First-principles data

Compound & Symmetry & System & Theory & Remark & Result & lab value \\
\hline
(10$\bar{1}$0) Y$_{2}$InS surface & No. 194 & - & DFT-r2SCAN & on (10−10), N next to Y, H to In and Y & DFT-r2SCAN reaction barrier for NH$_{3}$ dissociation from the adsorbed molecular precursor 0.87 eV; r2SCAN TS energy for NH$_{3}$ dissociation relative to the gas-phase molecule and clean surface -0.092 eV & - \\
(20$\bar{2}$1) BiSc$_{4}$Te$_{3}$ surface & No. 187 & - & r2SCAN+rVV10 & - & specific surface energy 0.95 J/m² & - \\
neodymium tin oxide (Nd$_{2}$Sn$_{2}$O$_{7}$) & No. 14 & - & DFT-HSE06 & 4f levels left out & calculated bandgap energy 3.92 eV & Nd2Sn2O7 (pyrochlore, Fd-3m): band gap = 3.5 eV \\
AgPS & No. 62 & - & an optimally tuned hybrid with spin-orbit coupling & - & calculated bandgap energy 1.03 eV & - \\
Cu$_{3}$Ga$_{3}$Te$_{4}$Se$_{2}$ & No. 5 & - & DFT-r2SCAN & - & cell volume per atom 25.4 A^3/atom & - \\
Na$_{3}$BrCl$_{2}$ & No. 164 & - & DFT-r2SCAN & - & bulk modulus 26 GPa & - \\
SrMg$_{2}$Ga$_{2}$N$_{4}$ & No. 8 & - & an estimate of Ce³⁺'s light (r2SCAN+U ΔSCF and a learned potential's force constants, scaled to measurement) & - & predicted energy of the 5d–4f luminescence of Ce³⁺ 2.31 eV & - \\
Cd2ZnSe2S & Cmc21 & - & the study of doping limits (r2SCAN+rVV10, against HSE06's band edges) & - & upper limit of the Fermi level under n-type doping, measured down from the CBM -0.545 eV; p-type doping limit above the VBM -0.27 eV & - \\
ordered Ga$_{0.875}$Al$_{0.125}$P & No. 216 & - & r2SCAN+rVV10 & - & magnetic moment 0.00 μ_B/atom & - \\
Fe$_{2}$Cu$_{2}$Ga & No. 166 & - & DFT-r2SCAN & - & calculated bandgap energy 0.00 eV & - \\
Zn3Ta2O8 & C2/c & - & DFT-HSE06 & - & calculated minimum direct band gap 5.46 eV & band gap = 4.5 eV (powder, UV-Vis diffuse reflectance) \\
MgFeSiO4 & Pnma & ion: Cu, by: interstitial, directions: 1 & r2SCAN+U (on a learned potential's structures, which DFT didn't relax again where its forces were small, with any size correction from that potential's own relaxations) & - & diffusion barrier of interstitial copper along the most favourable path 1.703 eV & - \\
La2InO2 & I4/mmm & - & DFT-r2SCAN & - & cell volume per atom 23.8 A^3/atom & - \\
Mg$_{8}$Hg$_{3}$ZnS$_{12}$ & No. 1 & - & r2SCANh & - & cell volume per atom 23.1 A^3/atom & - \\
copper(II) hexafluorotitanate (CuTiF$_{6}$) & No. 2 & (100) facet & r2SCAN+rVV10 & - & specific surface energy 0.44 J/m² & - \\
MgHgSeS & R3m & interstitial Cu & a hydrogen-like model (on r2SCAN+rVV10's band mass) & a hydrogen-like estimate & E$_{C}$ − E$_{D}$ 0.01 eV; deepest defect level measured from the nearest band edge 0.01 eV & - \\
phosphorus(III) oxide (P$_{4}$O$_{6}$) & No. 11 & (021) facet & r2SCAN+rVV10 & - & specific surface energy 0.15 J/m² & - \\
(105) LiSc$_{3}$O$_{4}$ surface & No. 139 & - & r2SCAN+rVV10 & - & vacuum work function 2.77 eV & - \\
GdCu$_{4}$Hg & No. 216 & - & DFT-r2SCAN & - & magnetic moment 0.00 μ_B/atom & - \\
CuZn$_{2}$AlO$_{4}$ & No. 42 & ISPIN = 1 & DFT-r2SCAN & - & mass density 5.20 g/cc; cohesive energy 4.58 eV per atom & - \\
Na$_{4}$HgSe$_{3}$ & No. 9 & - & r2SCAN+rVV10 & - & cell volume per atom 27.9 A^3/atom & - \\
Pd$_{2}$AuBi & No. 225 & - & r2SCAN+rVV10 & - & mean energy for a set of vacant lattice sites 0.44 eV & - \\
Dy$_{2}$Te$_{4}$SO$_{14}$ & No. 2 & - & HSE06+D3 & 4f moments left out & magnetic moment 0.00 μ_B/atom & - \\
(11$\bar{2}$2) YPd$_{6}$Si$_{4}$ surface & No. 187 & - & DFT-r2SCAN & - & vacuum work function 4.11 eV & - \\